DFT results

DFT (r2SCAN) run on NaNbO3 (P-1, no. 2) finished: atomic volume = 15.2 Å3/atom [measured: NaNbO3 (Pbcm): volume 11.89 Å³/atom (diffraction)]
DFT (r2SCAN) run on Ho14Si3As13 (P-3m1, no. 164) finished: ΔEf = -1.60 eV per atom
r2SCAN+rVV10 run on Tl4ZrTe4 (R-3, no. 148) finished: bulk modulus = 16 GPa
r2SCAN+rVV10 run on Cs3Tb2Te2BrCl4 (Pmmn) finished: vertical energy gap from the conduction band edge to the next band up = 0.02 eV, minimum VB1–VB2 splitting over states near the VBM = 0.00 eV, mh* along the lightest direction = 0.30 m₀, splitting between the spin-up and spin-down valence band maxima = 0.00 eV, separation ΔE between the top valence band and the next lower band at the hole band edge = 0.01 eV
DFT-PBEsol run on B1 ThC finished: magnetic moment = 0.00 μB per atom
DFT (r2SCAN) run on Ti3Fe2Co4GaGe2 (P3m1) finished: max. atomic moment = 1.47 μB, magnetization = 0.00 T, abs((N_↑ − N_↓)/(N_↑ + N_↓)) at EF = 0.00 %
DFT-PBEsol run on Sr4ThB10C10 (P4/m, no. 83) finished: bulk modulus = 152 GPa
DFT (r2SCAN) run on Ru9Pt8Cu6Au4 (Cm, no. 8), (001) face, slab: large finished: E_ads(H) from r2SCAN = -0.08 eV, adsorption energy of OOH calculated with the r²SCAN functional = 4.29 eV, atomic hydrogen adsorption energy minus OOH adsorption energy from the r²SCAN meta-GGA = -4.37 eV
DFT (r2SCAN) run on GaTe (P-3m1, no. 164), (0001) face finished: VBM depth below vacuum = 5.10 eV [measured: GaTe (C2/m): ionisation energy 4.95 eV]
r2SCAN+rVV10 run on V16Mo16O87Se (Cm, no. 8) finished: theoretical band gap = 0.67 eV
DFT (LDA) run on CdScHf2N2 (P6_3/mmc, no. 194) finished: atomic volume = 14.3 Å3/atom
r2SCANh run on Ni6Mo2Sb2O17 (R32, no. 155) finished: theoretical minimum vertical gap between the valence and conduction bands = 3.71 eV, theoretical energy gap including spin-orbit interaction = 3.69 eV, D_calc = 5.53 g/cm^3, energy above the convex hull of competing phases = 44 meV atom⁻¹
a search for surface states (r2SCAN+rVV10) run on MgBe4Se2S3 (Cmc21) (remark: may differ on a face or cut of like energy) finished: theoretical portion of the bandgap spanned by surface states = 0.14 eV, theoretical extension of filled surface states into the gap from the valence band edge = 0.00 eV, theoretical in-gap extent of unoccupied surface states below the bulk CBM = 0.14 eV
DFT (r2SCAN) run on HgInS2 (R-3m) finished: rigidity modulus = 24 GPa, E = 65 GPa
r2SCAN+rVV10, against HSE06's band edges run on K5In4Br9 (I4/mmm), interstitial H finished: acceptor level above the VBM = 0.80 eV, ionization energy of the deepest defect level, measured from the nearer band edge = 0.80 eV, E_f(H_i⁺, EF = E_VBM) = 1.06 eV
DFT (r2SCAN) run on MgHfN2 (R-3m, no. 166) finished: bulk modulus = 197 GPa
hybrid DFT (HSE06) run on Ba3SrZr2Nb2O12 (R-3, no. 148) finished: theoretical minimum vertical gap between the valence and conduction bands = 2.20 eV
hybrid DFT (HSE06) run on Bi2MgO4 (R-3m, no. 166) finished: theoretical band gap = 2.07 eV
DFT (r2SCAN) run on hexagonal Be3N2, (21-30) face finished: surface energy per unit area = 1.81 J/m2
hybrid DFT (HSE06) run on Mg4W3Mo2N10H2 (P6_3/mmc, no. 194) finished: theoretical band gap = 1.09 eV
hybrid DFT (HSE06) run on ZnIn2TiO6 (R3, no. 146) finished: theoretical minimum vertical gap between the valence and conduction bands = 4.28 eV
the study of a defect (r2SCAN+rVV10, against HSE06's band edges) run on K3BiTe3 (P2_13, no. 198), H in an interstitial position finished: defect formation energy (DFE) with EF at the center of the band gap, under defect-favoring growth conditions = 1.50 eV, E_f(H_i⁺, EF = E_VBM) = 0.43 eV
G0W0 from r2SCAN run on Tl4Al2SiTe2S5 (P-1, no. 2) finished: theoretical G₀W₀ gap = 2.05 eV
r2SCAN+rVV10 run on Mg30SnTe32 (P-43m) finished: atomic volume = 33.7 Å3/atom